AgInBi [Immm, orthorhombic] by DFT (PBEsol) => volume 24.2 Å³ per atom
ordered Hg0.25Zn0.75Se0.125S0.125Te0.75 [Cm, monoclinic] by N12 => volume 28.0 Å³ per atom
ordered Sc0.5In0.5N [P3m1, trigonal] by DFT (PBEsol) => volume 14.6 Å³ per atom
Ag8Al3 [C2/m, monoclinic] by MS1 => volume 16.3 Å³ per atom
Ca4SO3Cl4 [C2, monoclinic] by r2SCAN+D3(BJ) => volume 20.9 Å³ per atom
CsBr [P63/mmc] by DFT (PBEsol) => volume 46.0 Å³ per atom
perovskite YGaO3 by r2SCAN+D3(BJ)-ATM => volume 10.9 Å³ per atom
YNi4GaAl2 [R-3m, rhombohedral] by DFT (r2SCAN) => volume 14.3 Å³ per atom
NiIn6Bi2 [P-62m, hexagonal] by DFT (PBEsol) => volume 25.0 Å³ per atom
InBiO4 [Cmmm, orthorhombic] by DFT (r2SCAN) => volume 13.4 Å³ per atom
ordered Sr0.5Ca0.5IrIn4 [Pmm2, orthorhombic] by DFT-LDA => volume 22.4 Å³ per atom
ScRh2Si2 [I4/mmm, tetragonal] by DFT (PBEsol) => volume 15.3 Å³ per atom
Ag4In5 [C2/m, monoclinic] by DFT (PBEsol) => volume 21.4 Å³ per atom
V3Cr3Pd2 [R32, rhombohedral] by DFT (r2SCAN) (remark: doubtful) => volume 13.9 Å³ per atom
MgLaZnIn [F-43m] by PBE0 => volume 24.6 Å³ per atom
Ti4MnFe2Pd [P4/mmm, tetragonal] by DFT (PBEsol) => volume 13.2 Å³ per atom
ordered Hf0.5Zr0.5Ta2MoC3 [Pm, monoclinic] by PET-MAD-S 1.6 (machine-learned potential) => volume 12.4 Å³ per atom
Mn2Ga5 [P4/mbm, tetragonal] by DFT (PBEsol) => volume 14.2 Å³ per atom; vs experiment: volume 15.19 Å³/atom (293 K, diffraction)
Tl2ZrSe3 [P21/m, monoclinic] by PET-OMAD-S (machine-learned potential) => volume 27.1 Å³ per atom
LiMgPdSn-type MnFeCoSi by DFT (PBEsol) => volume 10.6 Å³ per atom
CaTlSbCl6 [P312, trigonal] by DFT (r2SCAN) => volume 32.5 Å³ per atom
Sc4NiCu2Ga [R-3m, rhombohedral] by DFT (r2SCAN) => volume 17.0 Å³ per atom
HfAgGe2 [P4/nmm] by r2SCAN+rVV10 => volume 17.5 Å³ per atom
HfSe5 [Cmcm, orthorhombic] by r2SCAN+D3(BJ)-ATM+SOC => volume 26.2 Å³ per atom
Li2PdBr6 [P-31m, trigonal] by rVV10 => volume 25.5 Å³ per atom
Pt8Cu3Ag [P-4m2] by DFT (PBEsol) => volume 16.2 Å³ per atom
SrRh2Ga2 [P4/nmm] by r2SCAN+SOC => volume 19.0 Å³ per atom
ordered Mg0.2Cd0.8S0.6Te0.4 [Cm, monoclinic] by DFT (PBEsol) => volume 27.9 Å³ per atom
Pt2AgGa2 [P4/mbm, tetragonal] by PET-MAD-S 1.6 (machine-learned potential) => volume 15.8 Å³ per atom
Mg3Zr4 [I4/mmm, tetragonal] by DFT (r2SCAN) => volume 23.0 Å³ per atom
Pb2MgN6Ge6O6 [R-3, rhombohedral] by hybrid DFT (HSE06) => volume 17.3 Å³ per atom
Mg8CuAuO10 [P4/m] by MACE-MPA-0 (machine-learned potential) => volume 10.1 Å³ per atom